Measurements on unstrained NbYO4 (C2/c) find a volume of 12.36 Å³/atom (diffraction). At the PBEsol level, NbYO4 in No. 13 (+1.6% biaxial strain parallel to (001)) shows a mean atomic volume of 12.3 Å3/atom.

In the lab, SiC (6H, P63mc) shows a hole mass of 1 m_e (p-type, Hall measurements). According to GFN1-xTB (tight binding), 33R-SiC has a hole effective mass (harmonic mean over directions) of 0.933 m₀.

At the r2SCAN+rVV10 level, C15 ZrMo2 in Fd-3m (-1.6% uniaxial strain along [110]) shows a near-Fermi-level density of states (DOS, window half-width ≈ 0.2 eV) of 0.508 states/eV per atom.

According to LDA, Ru2SbS in No. 25 has a ρ of 9.274 g/cm3, a mean NN distance of 2.420 angstrom, a unit cell dimension a of 2.928 angstrom, a lattice constant b of 3.616 angstrom, a lattice constant c of 6.021 angstrom and a mean distance between the antimony site and the 6 closest atoms of 2.734 angstrom.

At the LDA level, HgPbSeTe in No. 160 (at 1 gigapascals) shows a computed energy band gap of 0.00 eV.

According to PBE+D3(BJ), ordered NbSe1.5Te0.5 in No. 156 has a ρ of 6.823 g/cm3, a mean NN distance of 2.627 angstrom, a unit cell dimension a of 3.468 angstrom, a lattice constant c of 25.71 angstrom and a mean distance between the niobium site and the 6 closest atoms of 2.645 angstrom.

At the rev-vdW-DF2 level, MnBr2 in No. 12 (at 0.5 gigapascals) shows a magnetic moment per atom of 0.00 μ_B/atom.

According to PBE, YScInN3 in P3m1 has a heat of formation of -1.08 eV/atom.

At the LDA level, InGaBi2 in R3m (+1.6% biaxial strain in the (0001) plane, other dimensions held) (remark: doubtful) shows a ΔE vs. the undeformed cell of 4.882 meV atom⁻¹.

At the SevenNet-0 (machine-learned potential) level, Cd2SnSe2Te in No. 156 (at 6 gigapascals) shows a mean atomic volume of 24.2 Å3/atom.

At the WC level, TiSnSrBaO6 in No. 47 shows a heat of formation of -2.85 eV/atom.

According to PBE, Al2LuYO6 in No. 164 (remark: without LO-TO splitting) has a top zone-centre optical mode of 820 1/cm.

At the SCAN level, NiSbTe4 in P2/m (+0.8% biaxial strain in the (010) plane) shows a near-Fermi-level density of states (DOS, window half-width ≈ 0.2 eV) of 0.567 states/eV per atom.

At the PW91 level, Pd6Si2Ge in P-62c shows a near-Fermi-level density of states (DOS, window half-width ≈ 0.4 eV) of 0.209 states/eV per atom.

At the PET-OMat-S (machine-learned potential) level, Zr4BNS2 in No. 164 shows a mean atomic volume of 15.7 Å3/atom.

At the r2SCAN level, TaIrSi in Pnma shows a near-Fermi-level density of states (DOS, window half-width ≈ 0.4 eV) of 0.264 states/eV per atom.

According to PBEsol, B2 LaMg in Pm-3m has a near-Fermi-level density of states (DOS, window half-width ≈ 0.2 eV) of 0.982 states/eV per atom and a mean Fermi speed of 3.739 10⁵ m/s.

According to PBE+D3(BJ), PtHfS4 in No. 10 has a bulk modulus B of 42 GPa.

At the PBEsol level, Ta3SiC4 in No. 215 shows a unit cell dimension a of 4.705 angstrom, a ρ of 9.871 g/cm3, a mean NN distance of 1.976 angstrom, a minimum distance from Ta to its nearest neighbors of 2.082 angstrom and a longest Ta–neighbour distance in the first coordination sphere of 2.082 angstrom.

According to PBEsol, a two-dimensional structure of WTe2 (remark: without LO-TO splitting) has a top zone-centre optical mode of 247 1/cm.

According to PET-OMat-S+D3(BJ) (machine-learned potential), GaIn2Sb3 in No. 36 has a bulk modulus B of 44 GPa.

According to PBE, Al3InSc2N6 in No. 38 (+2% biaxial strain parallel to (001)) has a mean atomic volume of 10.6 Å3/atom.

According to rev-vdW-DF2, Cd4CuAs3 in No. 187 has a near-Fermi-level density of states (DOS, window half-width ≈ 0.2 eV) of 0.325 states/eV per atom.

According to PBE+D3(BJ), In2Ga2SSe3 in P3m1 (+2% biaxial strain in the (0001) plane, other dimensions held) has a computed minimum direct energy gap of 0.348 eV.

Experimentally, unstrained CdS (wurtzite, P63mc) has a band gap of 2.42 eV (at Γ). At the mBJ level, wurtzite CdS in P63mc (-2.4% uniaxial strain along [0001]) shows a computed minimum direct energy gap of 2.770 eV.

At the PBE+U level, Al3Au6Eu2 in No. 167 shows a maximum atom-resolved spin moment of 6.730 Bohr magnetons.

At the PBE0@PBE level, Si2GeO6 in No. 21 (uniaxial strain ∥ [100]: +2%, transverse dimensions constant) shows a computed minimum direct energy gap of 7.309 eV.

At the PBE+U level, Cu7InO4 in No. 10 (+3% biaxial (100) strain at constant perpendicular cell length) shows a hole effective mass (harmonic mean over directions) of 1.016 m₀.

At the LDA level, Si in No. 217 (+1.2% axial strain in the [001] direction) shows a ΔE vs. the undeformed cell of 1.222 meV atom⁻¹ and a σ (uniaxial, tension positive) of 1.525 GPa.

According to PBEsol, TiSiC2 in No. 186 has a θD^el of 678.9 K.

According to PBE, rock-salt NbC in Fm-3m (-0.8% biaxial strain in the (001) plane) has a near-Fermi-level density of states (DOS, window half-width ≈ 0.2 eV) of 0.355 states/eV per atom and a mean Fermi speed of 8.283 10⁵ m/s.

According to PBE, TaCo2Ti in No. 123 has a near-Fermi-level density of states (DOS, window half-width ≈ 0.4 eV) of 0.861 states/eV per atom and a maximum atom-resolved spin moment of 0.975 Bohr magnetons.